When ordered Ga0.5Al0.5N (P3m1) is calculated with GLLB-SC, the hole eff. mass (directional harmonic avg.) is 0.708 m_0.

We ran DFT-PBE on ordered Sc0.5In0.5N (R-3m) (remark: without LO-TO splitting) and found that its maximum zone-center phonon frequency (no LO-TO splitting) is 563 1/cm.

When MoPt5 (Cm) (+3% biaxial strain in the (001) plane) is calculated with DFT-PBE, the electronic density of states near the Fermi level (within about 0.2 eV) is 0.926 states/eV per atom.

We ran revTPSS on a sheet of HfSnSe4 and found that its work function Φ is 5.8 eV.

We ran MACE-MPA-0 (machine-learned potential) on Bi2TiFeO6 (Amm2) and found that its min. optical phonon freq. at Γ (imag. as negative) is 53.51 1/cm.

We ran DFT (r2SCAN) on ordered W0.5Mo0.5N (Pmm2) (+0.75% uniaxial strain along [100]) and found that its a is 2.882 Å, its lattice parameter b is 2.864 Å, its unit cell dimension c is 4.961 Å, its ρ_calc is 12.48 g/cm^3, its mean nearest-neighbour distance is 2.172 Å and its minimum first-shell coordination distance d_min of W is 2.153 Å.

We ran B3LYP on 1T-HfSe2 and found that its calculated minimum direct energy gap is 2.631 eV. Measurements on HfSe2 (P-3m1) find a smallest direct gap of 2.02 eV (1T, reflectivity).

When Sc2YAlO6 (P-6m2) is calculated with WC, the calculated minimum direct energy gap is 3.442 eV.